Simulation summary

dilithium peroxide (Li2O2) (#12) by DFT (r2SCAN) -> elastic shear modulus 38.1 GPa, Young modulus 97.3 GPa, Poisson ratio 0.28, mass density 2.17 g/cm³, hydrostatic bulk modulus 72.6 GPa, universal anisotropic index 1.0; vs lab value: Li2O2 (P63/mmc): density 2.31 g/cm³, bulk modulus 94.77 GPa (powder, synchrotron XRD in a diamond anvil cell to 57 GPa)
LiZn2GaSe4 (#121) by DFT (r2SCAN) -> elastic shear modulus 24.9 GPa, Young modulus 64.6 GPa, Poisson ratio 0.29, mass density 4.74 g/cm³, hydrostatic bulk modulus 52.3 GPa, universal anisotropic index 0.80
MgZr4C3 (R-3m) by DFT (r2SCAN) -> elastic shear modulus 83.0 GPa, Young modulus 203 GPa, Poisson ratio 0.23, mass density 5.50 g/cm³, hydrostatic bulk modulus 120 GPa, universal anisotropic index 1.4
Sr2Bi2O2S3 (#12) by DFT (r2SCAN) -> elastic shear modulus 24.6 GPa, Young modulus 63.2 GPa, Poisson ratio 0.28, mass density 5.82 g/cm³, hydrostatic bulk modulus 47.1 GPa, universal anisotropic index 0.59
Sc2Pd2Al (#71) by DFT (r2SCAN) -> elastic shear modulus 31.9 GPa, Young modulus 87.6 GPa, Poisson ratio 0.37, mass density 6.00 g/cm³, hydrostatic bulk modulus 115 GPa, universal anisotropic index 4.4
ordered Sr0.25Ca0.75Se (#65) by r2SCAN+rVV10 -> elastic shear modulus 35.2 GPa, Young modulus 86.2 GPa, Poisson ratio 0.22, mass density 4.04 g/cm³, hydrostatic bulk modulus 51.9 GPa, universal anisotropic index 0.45
BaPdZnGa (R3m) by DFT (r2SCAN) -> elastic shear modulus 19.7 GPa, Young modulus 52.8 GPa, Poisson ratio 0.34, mass density 6.40 g/cm³, hydrostatic bulk modulus 52.4 GPa, universal anisotropic index 2.5
Li3AuS2 (Ibam) by DFT (r2SCAN) -> elastic shear modulus 21.9 GPa, Young modulus 56.1 GPa, Poisson ratio 0.28, mass density 4.56 g/cm³, hydrostatic bulk modulus 42.1 GPa, universal anisotropic index 0.55
ScNiAl (#189) by DFT (r2SCAN) -> elastic shear modulus 31.8 GPa, Young modulus 87.4 GPa, Poisson ratio 0.38, mass density 4.60 g/cm³, hydrostatic bulk modulus 116 GPa, universal anisotropic index 7.5
La4RhIr2 (C2/m) by DFT (r2SCAN) -> elastic shear modulus 19.0 GPa, Young modulus 51.5 GPa, Poisson ratio 0.36, mass density 8.64 g/cm³, hydrostatic bulk modulus 58.6 GPa, universal anisotropic index 0.45
ScHf2Co4Si4 (#71) by DFT (r2SCAN) -> elastic shear modulus 116 GPa, Young modulus 286 GPa, Poisson ratio 0.23, mass density 8.19 g/cm³, hydrostatic bulk modulus 176 GPa, universal anisotropic index 0.14
LiCa2Mn2Si5O14(OH) (#2) by r2SCAN+U -> elastic shear modulus 53.9 GPa, Young modulus 137 GPa, Poisson ratio 0.27, mass density 3.25 g/cm³, hydrostatic bulk modulus 99.1 GPa, universal anisotropic index 0.53; vs lab value: density 3.27 g/cm³ (lithiomarsturite, calculated from X-ray cell)
Sr6In2ON (#225) by r2SCAN+rVV10 -> elastic shear modulus 32.7 GPa, Young modulus 78.2 GPa, Poisson ratio 0.20, mass density 4.59 g/cm³, hydrostatic bulk modulus 43.1 GPa, universal anisotropic index 0.06
Y3V2N6 (#139) by DFT (r2SCAN) -> elastic shear modulus 101 GPa, Young modulus 257 GPa, Poisson ratio 0.28, mass density 5.60 g/cm³, hydrostatic bulk modulus 191 GPa, universal anisotropic index 0.60
CaWON2 (#1) by DFT (r2SCAN) -> elastic shear modulus 86.7 GPa, Young modulus 219 GPa, Poisson ratio 0.26, mass density 7.33 g/cm³, hydrostatic bulk modulus 146 GPa, universal anisotropic index 0.61
Ba4RhAg (#15) by r2SCAN+rVV10 -> elastic shear modulus 5.6 GPa, Young modulus 15.0 GPa, Poisson ratio 0.33, mass density 5.15 g/cm³, hydrostatic bulk modulus 13.4 GPa, universal anisotropic index 7.2